First-principles data

## SrHfNi₂Sb₂ (R3m, no. 160)
BLYP results
volume: 23.4 Å³/atom

## AuPb₄ (Ccce, no. 68)
MACE-MPA-0 (machine-learned potential) results
volume: 30.2 Å³/atom

## Zr2TaNbSi4 (P2/m), -2% biaxial strain in the (100) plane
r2SCAN results
volume: 17.9 Å³/atom

## ZrO₂ (P4₂/nmc, no. 137)
PBEsol results
volume: 11.1 Å³/atom
measured: volume 11.13 Å³/atom (diffraction)